Simulation summary

Crystal & Space group & Case & Functional & Theoretical band gap [eV] & experiment \\
\hline
Ni1 Pd2 Te6 & P-31m & - & hybrid DFT (HSE06) & 0.00 & - \\
Be5 Na2 P6 Zn3 & Cm & - & hybrid DFT (HSE06) & 0.74 & - \\
La6AlTe2 & P-62m & (10-10) surface, 7.5 Å film & hybrid DFT (HSE06) & 0.00 & - \\
Ge1 Hf1 V1 & Fmmm & - & DFT (LDA) & 0.00 & - \\
ZrTiSn & I4/mmm & (100) surface, 7.9 Å film & hybrid DFT (HSE06) & 0.00 & - \\
TiSi (titanium monosilicide) & Cmcm & (0 1 0) surface plane, 18.6 Å film & hybrid DFT (HSE06) & 0.00 & bulk TiSi (Pnma): band gap = 0 eV (metallic, no gap) \\
Ir1 Sb2 & P2$_1$/c & (0 1 0) surface plane, 6.6 Å film & TPSS & 0.17 & bulk Ir1 Sb2 (P21/c): band gap = 0.98 eV (polycrystal, from high-temperature transport measurements) \\
Zr4TiIn5 & P4/mmm & (110) surface, 4.4 Å film & DFT-PBEsol & 0.00 & - \\
Cs3 O2 S2 V1 & Imm2 & - & HISS & 3.80 & - \\
C6 Mo1 Ti5 & C2/m & - & MS-B86bl & 0.00 & - \\
Al3 Au2 Hf2 Rh1 Zr1 & Amm2 & - & vdW-DF3-opt1 & 0.00 & - \\
Co1 Te1 Y3 & P2$_1$/m & (1 1 0) surface plane, 3.5 Å film & hybrid DFT (HSE06) & 0.00 & - \\
H6Cd2SeSBr6 & P1 & - & PBEsol+D3(BJ) & 2.33 & - \\
In6 Y1 & P4/nbm & (1 0 1) surface plane, 7.7 Å film & HISS & 0.00 & - \\
LaYS$_3$ (lanthanum yttrium sulfide) & P2$_1$/m & (0 1 0) surface plane, 11.9 Å film & HISS & 2.72 & - \\
Ta8Ag & I4/mmm & - & hybrid DFT (HSE06) & 0.00 & - \\